{"compound": "ordered Hf0.5Zr0.5O2", "space_group": "Pmmn, orthorhombic", "system": "(010) face, 7.2 Å thin film", "method": "HSE06@PBE", "E_vac − E_VBM [eV]": 7.17}
{"compound": "Na3BiO4", "space_group": "P2/c, monoclinic", "system": "Ge_Bi center, on 1 of 4 sublattice sites", "method": "HSE06", "remark": "doubtful", "computed largest eigenvalue gap in the neighborhood of the Fermi level [eV]": 2.266, "expt.": "undoped Na3BiO4 (monoclinic, P2/c): band gap 2.61 eV (powder)"}
{"compound": "LaIn3", "system": "(111) thin film, thickness of about 8 Å, with substitution of the outermost In by Cd", "method": "PBEsol", "work function φ [eV]": 3.20}
{"compound": "ZrSiSe", "space_group": "P4/nmm, tetragonal", "system": "(100) face, 3.6 Å thin film", "method": "SCAN", "remark": "doubtful: it includes the strain energy of another functional's geometry", "surface energy γ [J/m^2]": 1.03}
{"compound": "MgCdSTe", "space_group": "P3m1, trigonal", "system": "Ag_Cd center, with 25% silver and +1% equibiaxial strain parallel to (0001) in the ordered crystal's frame", "method": "HSEsol", "remark": "doubtful", "cell spin magnetic moment [μB]": 0.499, "highest spin moment of any atom [μB]": 0.128}
{"compound": "ordered Ga0.5Al0.5P", "space_group": "R3m, rhombohedral", "system": "(11-20) face, 3.9 Å thin film", "method": "PBE", "EA [eV]": 3.75}
{"compound": "K3Ta2NbO9", "space_group": "P4/mmm, tetragonal", "system": "neutral Nb_Ta center, 30-atom simulation cell", "method": "HSE06@PBE", "computed largest eigenvalue gap in the neighborhood of the Fermi level [eV]": 3.525, "computed energy gap between occupied and unoccupied states [eV]": 3.525}
{"compound": "GaAl2P2As", "space_group": "Cm", "method": "LAK", "reciprocal of the direction-averaged inverse hole effective mass [m_e]": 0.316}
{"compound": "CuAu-ordered In0.5Ga0.5P", "space_group": "P-4m2, tetragonal", "method": "PBE", "energy of mixing ΔE_mix (reference states: InP and GaP, both in space group F-43m) [meV atom⁻¹]": 20.50}
{"compound": "ordered NbAs0.75P0.25", "space_group": "C2, monoclinic", "system": "Se_As center (site 2 of 2), on 1 of 12 sublattice sites", "method": "PBEsol", "computed energy gap between occupied and unoccupied states [eV]": 0.000}
{"compound": "Cd2NF", "space_group": "R-3m, rhombohedral", "method": "LDA", "formation energy [eV/atom]": -0.77}
{"compound": "SnSi5C6", "space_group": "R3, rhombohedral", "system": "Bi_Sn center, on 1 of 4 sublattice sites", "method": "r2SCAN+D3(BJ)", "highest spin moment of any atom [μB]": 0.099}